LDA+U run on orthorhombic Ba2TiPbO6 [Amm2, orthorhombic], (001) in-plane biaxial strain of +3% finished: energy difference ΔE with respect to the unstrained lattice = 20.55 meV/atom, average in-plane stress (σ_xx + σ_yy)/2 (tensile > 0) = 7.503 GPa
MACE-MPA-0 (machine-learned potential) run on orthorhombic CoFe [Imma, orthorhombic] finished: cell volume per atom = 11.6 Å^3/atom [expt.: CoFe (Pm-3m): volume = 11.66 Å³/atom (diffraction)]
mBJ run on gray selenium (Se), (10-10) in-plane biaxial strain of -2.4% finished: calculated bandgap energy = 0.97 eV [expt.: unstrained Se (hexagonal selenium, P3121): band gap = 1.8 eV (quoted experimental value)]
r²SCAN run on rhombohedral ScTaP2Cl2 [R-3m, rhombohedral] finished: DOS near E_F (about ±0.2 eV) = 0.485 states/eV per atom
GGA-PBEsol run on C [Fd-3m], +1% biaxial strain in the (001) plane finished: energy difference ΔE with respect to the unstrained lattice = 3.897 meV/atom, average in-plane stress (σ_xx + σ_yy)/2 (tensile > 0) = 11.30 GPa
PET-OMAD-S (machine-learned potential) run on trigonal GaSb2P2As [P3m1, trigonal] (remark: doubtful: it relaxed to a cell whose proportions differ from the given one's by over 8%) finished: formation energy = 0.12 eV/atom
PBE+D3(BJ) run on monoclinic HfZrSe4 [C2/m, monoclinic], (100) in-plane biaxial strain of +1.5% finished: energy difference ΔE with respect to the unstrained lattice = 4.495 meV/atom, average in-plane stress (σ_xx + σ_yy)/2 (tensile > 0) = 1.926 GPa
SevenNet-0+D3(BJ) (machine-learned potential) run on tetragonal Cd2ZnTe3 [I-4m2, tetragonal] finished: cell volume per atom = 32.4 Å^3/atom